First-principles data

orthorhombic TiW$_{2}$Al$_{6}$ (C222), at 6 GPa / r²SCAN / V/N: 15 Å³ per atom
tetragonal VRh (P4/mmm) / BEEF-vdW / V/N: 14 Å³ per atom [measured: volume = 13.58 Å³/atom (diffraction)]